Relaxed structures from a DFT study of interstitial N in HfZrO4 (Cmmm)

They can include metastable forms and reference structures, such as a clean host or a free molecule. Learned potentials proposed many of the starting structures, and made any amorphous part.

A periodic cell (Hf24NO96Zr24, charge -5), relaxed in r2SCAN:
145
Lattice="-13.71 0 0 -6.855 -6.8707 9.7154 -6.855 6.8707 9.7154" pbc="T T T"
Zr -10.224 -0.121 1.484
Zr -3.497 -0.003 1.61
O -15.793 -0.019 3.216
Hf -13.689 0.03 3.237
O -11.646 0.001 3.241
O -8.89 -0.048 3.23
Hf -6.833 0.092 3.23
O -4.739 0.073 3.296
Zr -13.767 -3.417 4.835
O -13.733 -1.326 4.82
Zr -10.267 -0.025 4.777
O -13.737 1.332 4.848
O -3.416 2.092 4.816
O -17.135 -2.117 4.858
O -10.29 -2.131 4.857
O -6.852 -1.306 4.88
Zr -17.087 -0.018 4.851
O -6.879 1.354 4.904
O -10.274 2.102 4.858
Zr -13.704 3.453 4.926
O -11.616 -0.061 6.423
O -5.532 3.382 6.444
Hf -17.165 -3.459 6.504
O -15.078 -3.421 6.484
O -12.385 -3.403 6.465
Hf -10.295 -3.422 6.464
O -8.22 -3.412 6.48
O -5.532 -3.428 6.464
O -15.79 -0.004 6.501
Hf -13.692 -0.042 6.497
O -8.95 0.002 6.488
Hf -6.881 -0.003 6.472
O -4.781 0.005 6.466
Hf -17.156 3.355 6.493
Hf -10.311 3.43 6.475
O -15.089 3.457 6.474
O -12.36 3.455 6.464
O -8.213 3.453 6.501
O -13.544 1.352 7.93
O -13.444 5.59 7.921
O -17.291 4.723 7.956
O -13.685 -5.518 8.079
O -6.908 -5.525 8.092
O -17.193 -4.759 8.063
O -10.3 -4.751 8.1
Zr -13.72 -3.414 8.108
Zr -6.868 -3.428 8.078
O -17.179 -2.131 8.1
O -10.306 -2.106 8.105
O -13.735 -1.271 8.13
O -6.869 -1.317 8.103
Zr -17.177 0 8.1
Zr -10.355 0.007 8.083
O -6.861 1.33 8.107
O -17.117 2.086 8.097
O -10.277 2.113 8.092
Zr -6.778 3.453 8.126
O -10.279 4.759 8.096
O -6.862 5.56 8.102
Zr -13.836 3.52 8.214
Hf -6.879 -6.857 9.715
O -8.978 -6.846 9.716
O -18.57 -6.729 9.715
O -15.721 -6.379 9.715
Hf -17.148 -3.524 9.715
O -19.242 -3.437 9.716
O -15.073 -3.41 9.715
O -12.369 -3.413 9.716
Hf -10.293 -3.439 9.715
O -8.217 -3.417 9.715
O -15.838 -0.11 9.715
O -18.524 -0.008 9.715
O -8.979 -0.01 9.715
Hf -6.902 0.017 9.715
O -11.676 0.077 9.715
Hf -13.835 0.353 9.715
O -14.899 2.362 9.715
O -12.327 3.43 9.716
Hf -10.281 3.437 9.715
O -8.179 3.431 9.715
O -19.185 3.47 9.716
Hf -16.763 3.591 9.715
N -15.004 4.729 9.716
Hf -13.851 6.603 9.716
O -11.657 6.84 9.715
Zr -13.836 3.52 11.218
O -20.619 -5.526 11.338
O -10.301 -4.751 11.331
Zr -13.721 -3.414 11.322
O -17.178 -2.132 11.331
O -10.305 -2.105 11.325
O -20.579 -1.317 11.327
O -13.735 -1.271 11.301
Zr -17.178 0 11.33
Zr -10.356 0.007 11.347
O -20.572 1.33 11.323
O -17.117 2.086 11.334
O -10.277 2.113 11.339
Zr -20.489 3.453 11.304
O -10.279 4.759 11.335
O -20.571 5.56 11.328
O -13.686 -5.518 11.351
O -17.193 -4.76 11.368
Zr -20.579 -3.428 11.352
O -13.544 1.352 11.5
O -17.289 4.723 11.474
O -13.443 5.59 11.509
Hf -17.165 -3.46 12.927
O -15.078 -3.421 12.947
O -22.66 0.002 12.943
O -15.79 -0.004 12.93
Hf -13.692 -0.042 12.934
Hf -17.157 3.355 12.938
O -21.923 3.453 12.93
O -21.929 -3.411 12.95
O -19.241 -3.429 12.966
O -12.385 -3.403 12.966
Hf -10.295 -3.421 12.967
O -11.616 -0.062 13.007
Hf -20.591 -0.003 12.959
O -18.491 0.006 12.965
O -19.242 3.383 12.986
Hf -10.311 3.431 12.956
O -15.09 3.461 12.956
O -12.36 3.456 12.966
O -20.588 1.354 14.527
Zr -13.705 3.452 14.505
Zr -13.767 -3.417 14.595
O -17.134 -2.118 14.573
O -10.288 -2.131 14.574
O -20.562 -1.306 14.55
O -13.732 -1.326 14.61
Zr -17.086 -0.019 14.58
O -13.738 1.332 14.582
O -23.985 2.102 14.573
O -17.126 2.091 14.613
Zr -23.976 -0.025 14.654
O -18.449 0.074 16.135
O -22.6 -0.049 16.201
O -15.794 -0.02 16.215
Hf -13.689 0.03 16.194
O -11.646 0.002 16.19
Hf -20.543 0.092 16.2
Zr -17.207 -0.003 17.821
Zr -23.935 -0.121 17.947

A periodic cell (Hf12NO48Zr12, charge -4, net moment 1 μB), relaxed in HSE06:
73
Lattice="6.855 -6.8707 0 -6.855 -6.8707 0 0 0 -9.7154" pbc="T T T"
O -1.332 -10.258 -9.693
O 1.382 -10.33 -9.678
O -1.308 -3.443 -9.695
O 1.348 -3.447 -9.708
O -2.095 -6.633 -9.546
O 2.114 -6.564 -9.519
O 0.003 -12.401 -8.091
Zr 0.02 -10.288 -8.107
O -3.435 -8.968 -8.136
O 3.45 -8.969 -8.138
O 0.022 -8.191 -8.135
Zr -3.469 -6.864 -8.11
Zr 3.501 -6.857 -8.107
O 0.017 -5.501 -8.081
Zr 0.024 -3.437 -8.101
O 0.024 -1.315 -8.104
O -3.463 -4.741 -8.034
O 3.535 -4.732 -8.037
O 1.351 -10.262 -6.474
Hf -3.368 -10.234 -6.477
O -1.309 -10.247 -6.471
Hf 3.412 -10.24 -6.476
O -4.78 -6.855 -6.475
O -2.098 -6.909 -6.486
O 2.128 -6.896 -6.485
O 4.81 -6.87 -6.473
Hf 0.019 -6.82 -6.497
O -1.328 -3.387 -6.482
O 1.371 -3.402 -6.483
Hf 0.016 -0.022 -6.464
O 0.005 -12.402 -4.866
O 0.024 -8.183 -4.917
O 0.016 -5.517 -4.91
O -3.427 -4.748 -4.922
O 3.489 -4.742 -4.921
Zr 0.022 -3.47 -4.863
Zr 0.021 -10.24 -4.764
O -3.424 -8.972 -4.817
O 3.434 -8.974 -4.813
Zr -3.464 -6.865 -4.843
Zr 3.499 -6.859 -4.84
O 0.025 -1.321 -4.849
O -2.081 -6.686 -3.404
O 2.099 -6.633 -3.424
O -1.301 -3.453 -3.265
O 1.336 -3.454 -3.252
Hf 0.002 -13.658 -3.193
O -1.378 -10.358 -3.244
O 1.416 -10.424 -3.246
O -4.715 -6.883 -3.203
O 4.744 -6.902 -3.219
Hf -3.396 -3.53 -3.227
Hf 3.433 -3.536 -3.225
Hf 0.028 -7.02 -3.141
Zr 0.044 -9.83 -1.661
O 0.007 -12.39 -1.616
O -3.54 -9.054 -1.622
O 3.603 -9.072 -1.622
O -1.169 -7.997 -1.583
N 1.157 -8.018 -1.568
Zr -3.124 -7.009 -1.615
Zr 3.075 -7.046 -1.608
O -0.03 -5.479 -1.64
O -3.34 -4.832 -1.615
O 3.376 -4.823 -1.615
Zr 0.009 -3.422 -1.62
O 0.012 -1.322 -1.624
Hf -0.001 -13.672 -0.055
Hf 0.029 -6.913 -0.102
O -4.72 -6.89 -0.041
O 4.745 -6.906 -0.025
Hf -3.421 -3.526 -0.009
Hf 3.462 -3.53 -0.015

A periodic cell (Hf12NO48Zr12, charge -5), relaxed in HSE06:
73
Lattice="6.855 -6.8707 0 -6.855 -6.8707 0 0 0 -9.7154" pbc="T T T"
O -1.347 -10.265 -9.671
O 1.394 -10.334 -9.655
O -1.31 -3.429 -9.696
O 1.347 -3.433 -9.711
O -2.099 -6.629 -9.541
O 2.121 -6.548 -9.509
O 0.002 -12.393 -8.09
Zr 0.02 -10.264 -8.089
O -3.446 -8.966 -8.135
O 3.458 -8.966 -8.135
O 0.02 -8.174 -8.144
Zr -3.47 -6.865 -8.112
Zr 3.505 -6.857 -8.106
O 0.017 -5.47 -8.123
Zr 0.024 -3.407 -8.105
O 0.026 -1.299 -8.096
O -3.459 -4.742 -8.033
O 3.536 -4.731 -8.032
O 1.361 -10.254 -6.472
Hf -3.353 -10.236 -6.474
O -1.32 -10.232 -6.465
Hf 3.396 -10.244 -6.474
O -4.778 -6.854 -6.472
O -2.103 -6.892 -6.497
O 2.134 -6.876 -6.497
O 4.811 -6.868 -6.469
Hf 0.02 -6.766 -6.527
O -1.33 -3.374 -6.488
O 1.371 -3.389 -6.489
Hf 0.017 -13.72 -6.446
O 0.03 -8.148 -5.03
O 0.01 -12.399 -4.856
O 0.011 -5.492 -4.94
O -3.399 -4.755 -4.923
O 3.454 -4.749 -4.926
Zr 0.021 -3.464 -4.869
O -3.416 -8.974 -4.812
O 3.422 -8.977 -4.81
Zr -3.46 -6.867 -4.843
Zr 3.496 -6.862 -4.839
O 0.026 -1.311 -4.85
Zr 0.02 -10.146 -4.675
O -2.07 -6.729 -3.409
O 2.089 -6.674 -3.43
O 1.329 -3.454 -3.255
O -1.299 -3.449 -3.269
Hf 0.002 -13.643 -3.194
O -1.419 -10.46 -3.223
O 1.451 -10.507 -3.218
Hf 0.031 -7.133 -3.168
O -4.707 -6.88 -3.203
O 4.741 -6.898 -3.224
Hf 3.427 -3.551 -3.22
Hf -3.396 -3.541 -3.222
Zr 0.039 -9.812 -1.7
O -0.032 -5.49 -1.651
O 0.006 -12.401 -1.604
O -3.546 -9.058 -1.624
O 3.615 -9.075 -1.623
Zr 3.061 -7.054 -1.602
Zr -3.109 -7.019 -1.612
O -3.313 -4.841 -1.608
O 3.345 -4.832 -1.607
Zr 0.005 -3.445 -1.623
O 0.012 -1.325 -1.626
O -1.178 -8.017 -1.547
N 1.177 -8.033 -1.527
Hf 0 -13.679 -0.053
Hf 0.036 -6.902 -0.125
O -4.718 -6.892 -0.046
O 4.745 -6.908 -0.028
Hf -3.432 -3.526 -0.008
Hf 3.47 -3.533 -0.013

A periodic cell (Hf12NO48Zr12, charge -4, net moment 1 μB), relaxed in DD-RSH-CAM with forces of up to 0.12 eV/Å left:
73
Lattice="6.855 -6.8707 0 -6.855 -6.8707 0 0 0 -9.7154" pbc="T T T"
O 1.38 -10.319 -9.675
O -1.331 -10.248 -9.689
O -1.304 -3.444 -9.694
O 1.342 -3.446 -9.706
O -2.104 -6.646 -9.547
O 2.123 -6.579 -9.52
O 0.004 -12.404 -8.096
Zr 0.021 -10.288 -8.112
O -3.434 -8.971 -8.128
O 3.451 -8.973 -8.13
O 0.021 -8.188 -8.133
Zr -3.467 -6.865 -8.108
Zr 3.499 -6.858 -8.105
O 0.019 -5.5 -8.074
Zr 0.023 -3.437 -8.099
O 0.024 -1.315 -8.099
O -3.461 -4.74 -8.04
O 3.53 -4.73 -8.042
O -1.307 -10.252 -6.474
O 1.347 -10.265 -6.476
Hf -3.369 -10.242 -6.476
Hf 3.412 -10.249 -6.476
O -4.777 -6.856 -6.474
O -2.101 -6.904 -6.485
O 2.131 -6.893 -6.485
O 4.808 -6.868 -6.473
Hf 0.02 -6.824 -6.494
O -1.325 -3.396 -6.482
O 1.367 -3.407 -6.483
Hf 0.016 -0.017 -6.465
O 0.007 -12.406 -4.862
O 0.024 -8.182 -4.913
O 0.017 -5.515 -4.913
O -3.426 -4.748 -4.917
O 3.484 -4.741 -4.915
Zr 0.022 -3.469 -4.867
O 0.024 -1.32 -4.856
Zr 0.02 -10.24 -4.767
O -3.423 -8.975 -4.825
O 3.436 -8.979 -4.821
Zr -3.462 -6.867 -4.845
Zr 3.497 -6.861 -4.841
O -2.09 -6.699 -3.401
O 2.108 -6.649 -3.421
O 1.413 -10.408 -3.256
O -1.376 -10.348 -3.255
O -1.298 -3.452 -3.265
O 1.331 -3.453 -3.253
Hf 0.002 -13.669 -3.194
O -4.709 -6.887 -3.212
O 4.741 -6.903 -3.232
Hf -3.398 -3.527 -3.228
Hf 3.433 -3.53 -3.225
Hf 0.027 -7.01 -3.138
Zr 0.041 -9.813 -1.667
O 0.007 -12.417 -1.617
O -3.522 -9.053 -1.622
O 3.589 -9.075 -1.622
O -1.163 -7.974 -1.581
N 1.155 -8.003 -1.565
Zr -3.121 -7.01 -1.614
Zr 3.075 -7.047 -1.606
O -0.03 -5.474 -1.635
O -3.335 -4.824 -1.615
O 3.368 -4.811 -1.615
Zr 0.008 -3.423 -1.619
O 0.011 -1.328 -1.624
Hf 0.001 -13.683 -0.054
Hf 0.028 -6.905 -0.097
O -4.714 -6.893 -0.032
O 4.742 -6.908 -0.013
Hf -3.423 -3.52 -0.008
Hf 3.462 -3.522 -0.014

A periodic cell (Hf12NO48Zr12, charge -5), relaxed in DD-RSH-CAM with forces of up to 0.12 eV/Å left:
73
Lattice="6.855 -6.8707 0 -6.855 -6.8707 0 0 0 -9.7154" pbc="T T T"
O -1.349 -10.256 -9.669
O 1.397 -10.327 -9.65
O -1.302 -3.429 -9.696
O 1.341 -3.431 -9.709
O -2.11 -6.64 -9.54
O 2.128 -6.561 -9.509
O 0.003 -12.397 -8.095
Zr 0.019 -10.267 -8.095
O -3.447 -8.968 -8.127
O 3.462 -8.968 -8.128
O 0.019 -8.173 -8.142
Zr -3.475 -6.865 -8.109
Zr 3.509 -6.856 -8.106
O 0.018 -5.471 -8.117
Zr 0.023 -3.405 -8.103
O 0.024 -1.298 -8.092
O -3.456 -4.743 -8.038
O 3.529 -4.73 -8.039
O 1.358 -10.252 -6.476
Hf 3.396 -10.252 -6.475
Hf -3.355 -10.244 -6.474
O -1.318 -10.234 -6.469
O -4.776 -6.853 -6.471
O -2.108 -6.886 -6.497
O 2.139 -6.873 -6.499
O 4.808 -6.863 -6.469
Hf 0.02 -6.773 -6.526
O -1.325 -3.38 -6.488
O 1.364 -3.392 -6.488
Hf 0.017 -13.712 -6.444
O 0.029 -8.145 -5.03
O 0.013 -5.49 -4.95
O -3.401 -4.756 -4.917
O 3.452 -4.749 -4.919
Zr 0.021 -3.463 -4.87
O 0.025 -1.312 -4.858
O 0.012 -12.404 -4.848
O -3.417 -8.977 -4.819
O 3.429 -8.981 -4.817
Zr -3.464 -6.869 -4.843
Zr 3.5 -6.864 -4.841
Zr 0.019 -10.141 -4.676
O -2.078 -6.738 -3.41
O 2.098 -6.688 -3.432
O -1.294 -3.452 -3.268
O 1.324 -3.454 -3.255
Hf 0.003 -13.656 -3.197
O 1.448 -10.487 -3.22
O -1.417 -10.445 -3.225
Hf 0.031 -7.126 -3.174
O -4.703 -6.886 -3.209
O 4.739 -6.9 -3.232
Hf -3.393 -3.539 -3.223
Hf 3.425 -3.546 -3.221
Zr 0.039 -9.797 -1.699
O 0.006 -12.427 -1.609
O -3.529 -9.056 -1.623
O 3.601 -9.077 -1.622
Zr 3.056 -7.057 -1.602
Zr -3.105 -7.019 -1.612
O -0.03 -5.491 -1.643
O -3.311 -4.834 -1.608
O 3.341 -4.824 -1.608
Zr 0.005 -3.447 -1.624
O 0.011 -1.333 -1.624
O -1.167 -7.998 -1.549
N 1.166 -8.022 -1.522
Hf 0.001 -13.685 -0.054
Hf 0.031 -6.896 -0.114
O -4.714 -6.896 -0.039
O 4.743 -6.911 -0.021
Hf -3.43 -3.522 -0.004
Hf 3.467 -3.526 -0.011
